Simulation summary

compound & symmetry & system & method & result & measured \\
\hline
B$_{2}$S$_{2}$O$_{9}$ & C2 & under an applied pressure of 1.5 GPa & HSE06+D3 & lattice constant a 7.751 Å; lattice constant b 4.152 Å; lattice constant c 8.366 Å; density 2.845 g/cm³; mean distance to the nearest neighbour 1.432 Å; shortest distance from S to its first shell of neighbours 1.389 Å & B2S2O9 (C2): a = 7.76, b = 4.166, c = 8.613 Å (quoted from Logemann and Wickleder, on the paper's own axes) \\
Ga$_{2}$TaSbO$_{8}$ & Cmmm & under an applied pressure of 9 GPa & hybrid DFT (HSE06) & lattice constant a 6.344 Å; lattice constant b 6.497 Å; lattice constant c 6.073 Å; density 7.564 g/cm³; mean distance to the nearest neighbour 1.950 Å; shortest distance from Ga to its first shell of neighbours 1.955 Å & - \\
Ga$_{2}$TaPO$_{8}$ & Cmmm & under an applied pressure of 6 GPa & hybrid DFT (HSE06) & lattice constant a 6.173 Å; lattice constant b 6.332 Å; lattice constant c 5.785 Å; density 7.041 g/cm³; mean distance to the nearest neighbour 1.798 Å & - \\
TaNb$_{5}$P$_{6}$ & Amm2 & (100)-plane biaxial strain: -1% & DFT (r2SCAN) & lattice constant a 6.690 Å; lattice constant b 3.295 Å; lattice constant c 17.14 Å; density 7.307 g/cm³; mean distance to the nearest neighbour 2.533 Å; shortest distance from Nb to its first shell of neighbours 2.533 Å & - \\
ordered Sn$_{0.25}$Ge$_{0.75}$O$_{2}$ & C2/m & ε_[100] = -1%, uniaxial & DFT (r2SCAN) & lattice constant a 8.867 Å; lattice constant b 5.949 Å; lattice constant c 4.537 Å; density 6.448 g/cm³; mean distance to the nearest neighbour 1.903 Å; shortest distance from Ge to its first shell of neighbours 1.876 Å & - \\
MnCo$_{3}$Ga$_{2}$ & P-3m1 & under an applied pressure of 1.5 GPa & DFT (r2SCAN) & lattice constant a 4.016 Å; lattice constant c 9.868 Å; density 8.943 g/cm³; mean distance to the nearest neighbour 2.428 Å; shortest distance from Mn to its first shell of neighbours 2.446 Å; longest distance from Mn to its first shell of neighbours 2.517 Å & - \\
dipotassium hexabromoplatinate & P4/mnc & (001)-plane biaxial strain: +0.75% & DFT (PBEsol) & lattice constant a 7.102 Å; lattice constant c 10.66 Å; density 4.651 g/cm³; mean distance to the nearest neighbour 2.679 Å; shortest distance from Br to its first shell of neighbours 2.473 Å; longest distance from Br to its first shell of neighbours 2.475 Å & unstrained K2PtBr6 (Fm-3m): density 4.66 g/cm³ (297 K) \\
Co$_{2}$Pt$_{3}$Ni$_{2}$ & I4mm & - & DFT (PBEsol) & lattice constant a 2.656 Å; lattice constant c 24.94 Å; density 15.49 g/cm³; mean distance to the nearest neighbour 2.531 Å & - \\
Ba3MoN3 & Cmcm & - & DFT (r2SCAN) & lattice constant a 9.249 Å; lattice constant b 11.43 Å; lattice constant c 5.934 Å; density 5.825 g/cm³; mean distance to the nearest neighbour 2.257 Å & - \\
Au$_{2}$Al$_{3}$Zn & Pn-3m & - & DFT (r2SCAN) & lattice constant a 6.016 Å; density 8.242 g/cm³; mean distance to the nearest neighbour 2.605 Å & - \\
Bi$_{2}$SbS$_{2}$ & C2/m & (001)-plane biaxial strain: +1.5% & hybrid DFT (HSE06) & lattice constant a 11.81 Å; lattice constant b 4.240 Å; lattice constant c 12.81 Å; density 6.865 g/cm³; mean distance to the nearest neighbour 2.620 Å; shortest distance from Sb to its first shell of neighbours 2.815 Å & - \\
Li$_{8}$TeSe$_{3}$O$_{16}$ & P2 & - & hybrid DFT (HSE06) & lattice constant a 5.890 Å; lattice constant b 5.907 Å; lattice constant c 7.974 Å; density 4.046 g/cm³; mean distance to the nearest neighbour 1.823 Å; β of the conventional cell 90.62 ° & - \\
pyrite-type platinum dinitride & - & (111)-plane biaxial strain: -0.5% & hybrid DFT (HSE06) & lattice constant a 4.774 Å; density 13.62 g/cm³; mean distance to the nearest neighbour 1.629 Å; shortest distance from N to its first shell of neighbours 1.413 Å; longest distance from N to its first shell of neighbours 1.415 Å; strain normal to the (111) plane 0.429 % & unstrained PtN2 (Pa-3): a = 4.804 Å (synchrotron X-ray diffraction) \\
HgAl$_{2}$Po$_{4}$ & I-4 & - & hybrid DFT (HSE06) & lattice constant a 6.382 Å; lattice constant c 12.23 Å; density 7.268 g/cm³; mean distance to the nearest neighbour 2.763 Å; shortest distance from Hg to its first shell of neighbours 2.935 Å; longest distance from Hg to its first shell of neighbours 2.935 Å & - \\
ordered NaTaSe$_{1.5}$S$_{0.5}$ & P3m1 & (0001)-plane biaxial strain: -2% & hybrid DFT (HSE06) & lattice constant a 3.406 Å; lattice constant c 14.96 Å; density 7.477 g/cm³; mean distance to the nearest neighbour 2.625 Å; shortest distance from Se to its first shell of neighbours 2.581 Å; longest distance from Se to its first shell of neighbours 2.913 Å & - \\
Al2W2O7 & C2/m & at 2.5 GPa & DFT (r2SCAN) & lattice constant a 6.951 Å; lattice constant b 7.060 Å; lattice constant c 5.011 Å; density 7.400 g/cm³; mean distance to the nearest neighbour 1.787 Å; shortest distance from Al to its first shell of neighbours 1.732 Å & - \\
uranous-uranic oxide & Cmmm & initial space group Cmmm & DFT (PBEsol) & lattice constant a 6.934 Å; lattice constant b 11.48 Å; lattice constant c 4.125 Å; density 8.516 g/cm³; mean distance to the nearest neighbour 2.088 Å; shortest distance from U to another atom 2.062 Å & U3O8 (phase not stated): density 8.38 g/cm³ (298 K, orthorhombic) \\
ordered Hf$_{0.75}$Ti$_{0.25}$O$_{2}$ & Pmmm & under an applied pressure of 3 GPa & DFT (r2SCAN) & lattice constant a 3.520 Å; lattice constant b 4.963 Å; lattice constant c 7.000 Å; density 9.661 g/cm³; mean distance to the nearest neighbour 2.124 Å; shortest distance from Ti to its first shell of neighbours 2.097 Å & - \\
iron digermanide & C2/m & - & DFT (PBEsol) & lattice constant a 8.666 Å; lattice constant b 3.060 Å; lattice constant c 7.174 Å; density 8.034 g/cm³; mean distance to the nearest neighbour 2.399 Å; β of the conventional cell 119.1 ° & FeGe2 (tetragonal, I4/mcm): density 7.7 g/cm³ \\
corundum-type V2O3 & R-3c & - & DFT (r2SCAN) & lattice constant a 4.981 Å; lattice constant c 14.04 Å; density 4.949 g/cm³; mean distance to the nearest neighbour 1.973 Å & a = 4.949 Å (corundum), density 4.87 g/cm³ (293 K) \\
PtAlO$_{4}$ & I4$_{1}$md & - & DFT (r2SCAN) & lattice constant a 6.289 Å; lattice constant c 5.992 Å; density 8.019 g/cm³; mean distance to the nearest neighbour 1.897 Å & - \\
Cs$_{4}$BeAs$_{2}$ & R-3m & - & hybrid DFT (HSE06) & lattice constant a 6.223 Å; lattice constant c 27.36 Å; density 3.749 g/cm³; mean distance to the nearest neighbour 2.993 Å & - \\
TiCrP & P-62m & - & DFT (r2SCAN) & lattice constant a 6.378 Å; lattice constant c 3.227 Å; density 5.734 g/cm³; mean distance to the nearest neighbour 2.395 Å & a = 6.4, c = 3.29 Å (diffraction) \\
cubic perovskite SrFeO3 & Pm-3m & +2% biaxial strain in the (111) plane & DFT (r2SCAN) & lattice constant a 3.872 Å; density 5.481 g/cm³; mean distance to the nearest neighbour 2.091 Å; shortest distance from Fe to its first shell of neighbours 1.936 Å; longest distance from Fe to its first shell of neighbours 1.936 Å; strain normal to the (111) plane -1.073 % & unstrained SrFeO3 (perovskite, Pm-3m): a = 3.87 Å, density 5.488 g/cm³ (from unit-cell volume) \\
MnFeRhGe & F-43m & (111)-plane biaxial strain: -1.6% & DFT (PBEsol) & lattice constant a 5.784 Å; density 9.832 g/cm³; mean distance to the nearest neighbour 2.484 Å; shortest distance from Fe to its first shell of neighbours 2.480 Å; longest distance from Fe to its first shell of neighbours 2.577 Å; strain normal to the (111) plane 1.357 % & - \\
Sr2NiO2Cl2 & I4/mmm & no spin & DFT (PBEsol) & lattice constant a 3.852 Å; lattice constant c 16.02 Å; density 4.707 g/cm³; mean distance to the nearest neighbour 2.403 Å & Sr2NiO2Cl2 (I4/mmm): a = 4.039 Å (295 K, synchrotron powder XRD) \\
ordered Pb$_{2}$CdTe$_{2.5}$Se$_{0.5}$ & C2/m & (001)-plane biaxial strain: -1% & DFT (r2SCAN) & lattice constant a 7.755 Å; lattice constant b 13.20 Å; lattice constant c 7.892 Å; density 7.774 g/cm³; mean distance to the nearest neighbour 3.029 Å; shortest distance from Pb to its first shell of neighbours 3.028 Å & - \\
PtPdGe$_{2}$ & Pmn2$_{1}$ & (001)-plane biaxial strain: -0.75% & DFT (r2SCAN) & lattice constant a 3.627 Å; lattice constant b 5.718 Å; lattice constant c 6.238 Å; density 11.47 g/cm³; mean distance to the nearest neighbour 2.482 Å; shortest distance from Pt to its first shell of neighbours 2.489 Å & - \\
GeSi$_{4}$C$_{2}$ & R3m & (0001)-plane biaxial strain: +1.5% & DFT (r2SCAN) & lattice constant a 3.432 Å; lattice constant c 60.52 Å; density 3.372 g/cm³; mean distance to the nearest neighbour 1.999 Å; shortest distance from Ge to its first shell of neighbours 2.077 Å; longest distance from Ge to its first shell of neighbours 2.428 Å & - \\
Sc4SeTe2 & R-3m & +1% biaxial strain in the (11-20) plane & DFT (PBEsol) & lattice constant a 3.844 Å; lattice constant c 39.40 Å; density 5.123 g/cm³; mean distance to the nearest neighbour 2.816 Å; shortest distance from Se to its first shell of neighbours 2.683 Å; longest distance from Se to its first shell of neighbours 2.699 Å & - \\
RbBaRhF$_{6}$ & F-43m & - & hybrid DFT (HSE06) & lattice constant a 8.337 Å; density 5.040 g/cm³; mean distance to the nearest neighbour 2.185 Å & - \\
Mo$_{3}$IrPtAl$_{3}$ & R3 & - & DFT (r2SCAN) & lattice constant a 6.937 Å; lattice constant c 8.633 Å; density 10.47 g/cm³; mean distance to the nearest neighbour 2.520 Å & - \\